We ran SevenNet-l3i5 (machine-learned potential) on SnGaTi₆ (P6̄m2) and found that its bulk modulus is 120 GPa.
We ran GFN1-xTB (tight binding) on ordered CoNiGe₀.₅Si₁.₅ (Pm) (+2% axial strain in the [001] direction) and found that its atomic volume is 13 Å³ per atom.
When ordered Sr₀.₅Ca₀.₅RuO₃ (I4̄2m) is calculated with GGA-PBEsol, the magnetic moment is 0.4 μ_B/atom.
When NbHfZrN₃ (Imm2) is calculated with MACE-MPA-0 (machine-learned potential), the bulk modulus is 270 GPa.
We ran GGA-PBE on ordered ScMg₀.₅Cd₀.₅AlO₄ (Pm) (using the Sc₂MgCdGa₂O₈ cell parameters) and found that its calculated E_g is 2.8 eV.
We ran PW91 on CuInO₂ (copper indium oxide) (Pna2₁) (remark: doubtful: it includes the strain energy of another functional's geometry) and found that its energy relative to the P4mm phase is -222.1 meV per atom.
When FePSe₃ (R3̄) (under biaxial strain of -3.6% in the (0001) plane, other dimensions fixed) is calculated with r2SCAN+rVV10 (remark: doubtful), the calculated E_g is 0.4 eV. As measured, unstrained FePSe3 (rhombohedral, R-3) has an optical gap of 1.3 eV.
When W₂C (tungsten semicarbide) (Pnnm) is calculated with LDA (VWN) (remark: doubtful: it includes the strain energy of another functional's geometry), the energy relative to the P3̄1m phase is -11.50 meV per atom.
When Ba2NF (P-3m1) (+3% biaxial strain in the (0001) plane) is calculated with GGA-PBE, the electron effective mass is 0.32 m_e.
When CoSe (cobalt monoselenide) (P6₃/mmc) (-3.6% axial strain in the [0001] direction) is calculated with DFT-LDA, the atomic volume is 14 Å³ per atom. Experiment gives unstrained CoSe (P63/mmc) a volume of 15.12 Å³/atom (diffraction).
When Ba4SrSn5O15 (P4/mmm) is calculated with DFT-LDA, the formation energy from the elements is -2.5 eV per atom.
When CrCs₂Ge₃O₉ (P1̄) is calculated with PBE+U, the atomic volume is 16 Å³ per atom.
When VTa₂N₃ (Immm) is calculated with GGA-PBEsol, the density is 12.68 g/cc, the ⟨d_NN⟩ is 2.123 angstrom, the a-axis lattice constant is 3.042 angstrom, the length of lattice vector b is 4.305 angstrom, the lattice parameter c is 9.095 angstrom and the mean distance between the tantalum site and the 6 closest atoms is 2.165 angstrom.
We ran rev-vdW-DF2 on Ga₂AsBr (R3m) (biaxial ε_∥ = +0.5%, (0001) plane) and found that its calculated E_g is 1.1 eV.
When L10 FePt (P4/mmm) is calculated with r2SCAN meta-GGA, the wavenumber of the lowest-lying optical phonon at the Brillouin zone centre (negative if imaginary) is 162.5 cm^-1.
When Sn₂ZrBa₃O₉ (Cmmm) is calculated with rigid-ion Morse (force field), the wavenumber of the lowest-lying optical phonon at the Brillouin zone centre (negative if imaginary) is 95.34 cm^-1.
When LaLuY2O6 (Pm) (-3% uniaxial strain along [010], other dimensions held) is calculated with r2SCAN meta-GGA, the ⟨d_NN⟩ is 2.244 angstrom, the minimum first-shell distance around O is 2.148 angstrom and the first-shell O bond distance (max.) is 3.027 angstrom.
We ran MACE-MPA-0 (machine-learned potential) on Ba2FeNbO6 (P4/mmm) and found that its atomic volume is 14 Å³ per atom.
We ran PET-OMAD-S (machine-learned potential) on MgLi₂Sb (P4/mmm) and found that its VRH shear modulus G is 29.32 GPa, its aggregate Young's modulus Y (VRH) is 68.22 GPa, its C11 is 98.86 GPa, its C12 is 15.63 GPa, its C13 is 2.83 GPa and its C33 is 70.61 GPa.
We ran DFT-LDA on Ge₂Sb₂Te₅ (GST-225) (Cm) (remark: doubtful: it includes the strain energy of another functional's geometry) and found that its formation energy from the elements is 0.0 eV per atom. When Ge2Sb2Te5 (layered tetradymite-like, P-3m1) is measured, the formation enthalpy is -96.16 kJ/mol (298 K, silver-saturated, extrapolated from 455-505 K, EMF of galvanic cells).
When NaAlGe (P4/nmm) is calculated with GGA-PBE (remark: doubtful: it includes the strain energy of another functional's geometry), the formation energy from the elements is -0.2 eV per atom.
We ran GGA-PBEsol on In4Ga2P3As3 (Cm) and found that its atomic volume is 25 Å³ per atom.
We ran PET-OMAD-S (machine-learned potential) on Mo₂Hf₄CN₅ (P3̄m1) and found that its C44 is 122.9 GPa, its Poisson's ratio from the Hill-averaged bulk and shear moduli is 0.291, its polycrystalline longitudinal sound velocity is 5.974 km/s, its S-wave velocity of the polycrystalline material is 3.241 km/s and its θ_D^el is 485.4 K.
When a freestanding sheet of SnHfS₂Se₂ (uniaxial strain of +2% in the sheet plane, transverse to the shortest primitive vector) is calculated with r2SCAN meta-GGA, the a-axis lattice constant is 3.706 angstrom, the length of lattice vector b is 6.669 angstrom, the ⟨d_NN⟩ is 2.576 angstrom, the height difference Δz between the highest and lowest atoms is 3.000 angstrom, the minimum first-shell distance around S is 2.493 angstrom and the first-shell S bond distance (max.) is 2.827 angstrom.
When B₃N₂P (P3m1) is calculated with r2SCAN meta-GGA, the atomic volume is 8 Å³ per atom.
We ran PBEsol+U on Li₂MnF₆ (lithium hexafluoromanganate(IV)) (P3̄1c) (+1.5% axial strain in the [0001] direction) and found that its highest spin magnetic moment among all atomic sites is 2.857 Bohr magnetons.
We ran GW (G₀W₀@PBE) on ordered ZnS₀.₅Se₀.₅ (P3m1) (biaxial ε_∥ = +1.5%, (0001) plane) and found that its calculated smallest direct gap is 2.794 eV.
We ran GGA-PBE on BeCo2O3 (Imm2) (-2% biaxial strain in the (001) plane) and found that its magnetic moment is 0.0 μ_B/atom.
We ran GGA-PBEsol on PdTaSi₄ (F222) (under an applied pressure of 20 GPa) and found that its a-axis lattice constant is 4.543 angstrom, its length of lattice vector b is 7.742 angstrom, its lattice parameter c is 8.892 angstrom, its density is 8.490 g/cc, its ⟨d_NN⟩ is 2.542 angstrom and its mean distance between the tantalum site and the 10 closest atoms is 2.595 angstrom.
We ran GGA-PBE on ZrBaGe₂O₇ (Imma) (remark: doubtful: it includes the strain energy of another functional's geometry) and found that its formation energy from the elements is -2.2 eV per atom.
When ZrTiGeSi3 (C2) is calculated with PET-OMat-S (machine-learned potential), the VRH shear modulus G is 87.19 GPa and the aggregate Young's modulus Y (VRH) is 210.8 GPa.
When ordered Si₀.₅Ge₀.₂₅Sn₀.₂₅ (P4̄m2) (biaxial ε_∥ = +1%, (110) plane) is calculated with r2SCAN meta-GGA, the atomic volume is 24 Å³ per atom.